Computed values

Formula & Space group & System & Functional & Remark & Result & experimental value \\
\hline
Ba$_{2}$Si$_{3}$O$_{6}$(TeO$_{3}$)$_{2}$ & P2$_{1}$3 & - & r2SCAN meta-GGA & - & electronic permittivity by r2SCAN 3.61 & - \\
Mn$_{2}$Ge & P$\bar{3}$m1 & - & r2SCAN meta-GGA & - & largest atomic moment 3.68 μB; magnetisation 0.00 T; size of the spin polarisation at Fermi level 0.00 %; lead of parallel spins over the best other order -146 meV per magnetic atom & - \\
Ni$_{2}$Ir$_{2}$Pt & I4/mmm & - & r2SCAN meta-GGA & - & ratio of the second-greatest to the greatest of the three principal plasma energies 1; share of sunlight that a flat surface absorbs 23 %; transmittance of daylight through a film 10 nm thick 14 %; plasmonic quality −ε1/ε2 at 633 nm 0.92; reflectance at 633 nm 77 %; contrast of the reflectance between polarisations at 633 nm 2 points & - \\
Ba$_{3}$TeO$_{6}$ & Cc & - & r2SCAN meta-GGA & - & energy of formation -2.5 eV per atom & - \\
Be$_{3}$Ti$_{4}$N$_{6}$ & R3m & - & anisotropic Eliashberg theory in PBEsol & - & superconducting temperature by anisotropic Eliashberg theory 2.5 K & - \\
CuZnAuSiTe$_{4}$ & I$\bar{4}$ & temperature: 300 & Boltzmann equation in PET-MAD, on a structure that the potential relaxed and DFT didn't & - & share of the lattice thermal conductivity that is tunnelling between modes at 300 K by the Boltzmann equation in a learned potential 10.62 %; share of the heat-carrying phonons' scattering that is by four-phonon collisions at 300 K by the Boltzmann equation in a learned potential 22.0 %; free path beyond which half of the heat is carried at 300 K by the Boltzmann equation in a learned potential 13.4 nm; lattice thermal conductivity along a at 300 K by the Boltzmann equation in a learned potential 1.10 W/(m K); lattice thermal conductivity along b at 300 K by the Boltzmann equation in a learned potential 1.10 W/(m K); lattice thermal conductivity along c at 300 K by the Boltzmann equation in a learned potential 0.81 W/(m K) & - \\
GdB$_{3}$O$_{6}$ & C2/c & - & r2SCAN meta-GGA & - & volume 10 Å³ per atom & volume = 9.81 Å³/atom (diffraction) \\
TbNiGeH$_{2}$ & P6$_{3}$/mmc & - & r2SCAN meta-GGA & - & bulk modulus 116 GPa & - \\
LiNbO$_{3}$ & P6$_{3}$ & - & HSE06 hybrid DFT & - & net moment 0.0 μB per atom & - \\
La$_{6}$Ni$_{3}$Pd$_{3}$P$_{16}$S & P$\bar{4}$3n & (2 1 0) slab, ISPIN = 1 & r2SCAN meta-GGA & - & surface energy 1.1 J/m² & - \\
HfSnO$_{4}$ & Pmmm & - & Boltzmann equation in r2SCAN & - & share of the lattice thermal conductivity that is tunnelling between modes at 300 K by the Boltzmann equation in r2SCAN 1.41 %; ratio of the best direction's lattice thermal conductivity to the worst's at 300 K by the Boltzmann equation in r2SCAN 1.77; lattice thermal conductivity in r2SCAN at 300 K in the worst direction 20.6 W/(m K); mean width of the phonons, as a share of their frequency, at 300 K by the Boltzmann equation in r2SCAN 1.09 %; mean lattice thermal conductivity at 300 K by the Boltzmann equation in r2SCAN 26.62 W/(m K) & - \\
CoAl$_{5}$(BO$_{3}$)$_{6}$ & P$\bar{1}$ & - & r2SCAN meta-GGA & - & net moment 0.0 μB per atom & - \\
Th$_{3}$PoO$_{8}$ & Pm$\bar{3}$m & - & HSE06 hybrid DFT & - & net moment 0.0 μB per atom & - \\
MgMnB$_{4}$ & Pbam & - & r2SCAN meta-GGA & - & volume 9 Å³ per atom & - \\
Dy$_{2}$Ni$_{3}$B$_{6}$ & Cmmm & compare: mixture & DFT-LDA & 4f levels left out & computed band gap in LDA 0.00 eV & - \\
CaNb$_{2}$CN$_{2}$ & P6$_{3}$/mmc & - & linear response in PBEsol & - & electron-phonon coupling λ 0.55 & - \\
KNbSe2 & P63/mmc & - & G0W0 from r2SCAN, with spin-orbit coupling where it matters, at 300 K & - & density-of-states mass of the electrons by G0W0 4.14 mₑ & - \\
Zn$_{2}$TeS & I$\bar{4}$2d & - & r2SCANh & - & electronic permittivity 6.41; lowest optical vibration at Γ 71 cm⁻¹; highest vibration at Γ, with the longitudinal shift 321 cm⁻¹ & - \\
LiMg$_{2}$Ag & Fm$\bar{3}$m & (1 1 0) slab & r2SCAN meta-GGA & - & surface energy 0.9 J/m² & - \\
PrCr2Si2C & P4/mmm & - & DFT (PBEsol) & - & bulk modulus 171 GPa & - \\
LiIr2Sn3 & P63/mmc & - & r2SCAN, with independent particles & - & film's extinction coefficient k at 193 nm 2.46; film's refractive index n at 193 nm 1.76; thickness for an optical density of 3 at 193 nm 43 nm & - \\
Sn$_{3}$AsTe$_{2}$ & P$\bar{3}$m1 & (01$\bar{1}$1) slab & r2SCAN+rVV10 & - & surface energy 0.4 J/m² & - \\
TiTa6MnFe8Sb8 & F-43m & - & r2SCAN meta-GGA & - & shear modulus 82 GPa; Young's modulus 211 GPa & - \\
SmYbHf2Si8C3N11 & P1 & - & HSE06 hybrid DFT & 4f levels left out & computed least direct gap 2.30 eV & - \\
Cs4Si4Te3Se7 & Cc & - & r2SCAN+rVV10 & - & shear modulus 6 GPa; Young's modulus 15 GPa & - \\
Sc$_{3}$C$_{4}$ & P4/mmm & - & r2SCAN meta-GGA & - & net moment 0.0 μB per atom & - \\
Cu$_{4}$TeS$_{3}$ & I$\bar{4}$2m & spin-orbit: if heavy & Ziman's formula (on r2SCAN's electron-phonon coupling, with PBEsol's spin-orbit correction) & - & rise of the phonon-limited resistivity with temperature at 300 K in r2SCAN, with any correction for spin-orbit coupling 0.359 % per K & - \\
CsGaTe$_{2}$ & C2/m & - & r2SCAN+rVV10 & - & density 4.74 g/cm³; energy above competing phases 33 meV/atom; cohesive energy 3.07 eV/atom & - \\
BaPt$_{3}$Zn$_{2}$ & P6/mmm & - & optB86b-vdW & - & volume 19 Å³ per atom & - \\
Re$_{3}$Ru$_{2}$OsB$_{9}$ & P$\bar{6}$2m & - & r2SCAN meta-GGA & - & density 12.17 g/cm³; energy above competing phases 29 meV/atom; cohesive energy 6.98 eV/atom; states at Fermi level 0.30 per eV per atom & - \\
PbBi$_{2}$O$_{4}$ & R$\bar{3}$m & (0001) slab & r2SCAN+rVV10 & - & ionization potential 4.3 eV & - \\
CrB-type MnB & - & (1 3 0) slab & r2SCAN meta-GGA & - & surface energy 3.0 J/m² & - \\